First-principles data

| formula | symmetry | theory | shear modulus G [GPa] | Young's modulus [GPa] | measured |
|---|---|---|---|---|---|
| monoclinic CoNi4O8 | C2/m | r2SCAN+U | 72 | 184 | - |
| monoclinic InBiS2 | P2_1/m | r2SCAN meta-GGA | 15 | 41 | - |
| Sb2As3Se9 | P21/c | r2SCAN+rVV10 | 8 | 20 | - |
| Ba10Ge7O3 | P-6m2 | r2SCAN+rVV10 | 23 | 59 | - |
| cubic Pb2K2O3 | I2_13 | r2SCAN meta-GGA | 15 | 38 | - |
| rhombohedral Ga4PtNi3 | R3 | r2SCAN meta-GGA | 67 | 178 | - |
| orthorhombic Sr3As4 | Fdd2 | r2SCAN meta-GGA | 25 | 62 | - |
| monoclinic Cd5Na7 | C2/m | r2SCAN+rVV10 | 8 | 20 | - |
| monoclinic CuCoHf2Ge2 | P2_1/m | r2SCAN meta-GGA | 85 | 216 | - |
| cubic GaPt7 | Fm-3m | r2SCAN meta-GGA | 58 | 163 | - |
| monoclinic GaZnLa3Ge4 | Cm | r2SCAN meta-GGA | 45 | 111 | - |
| cubic boron arsenide | F-43m | DFT (PBEsol) | 129 | 296 | shear modulus = 128 GPa (zinc blende, single crystal, from measured elastic constants), Young's modulus = 388 GPa (cubic, single crystal) |
| tetragonal CdHg2TeSe2 | I-4m2 | r2SCAN+rVV10 | 13 | 35 | - |
| Sc2Zr3Ge4 | Pnma | r2SCAN meta-GGA | 52 | 135 | - |
| orthorhombic PtSrSb2 | Cmcm | r2SCAN+rVV10 | 24 | 64 | - |
| monoclinic Cu4Bi5S10 | C2/m | r2SCAN meta-GGA | 22 | 57 | - |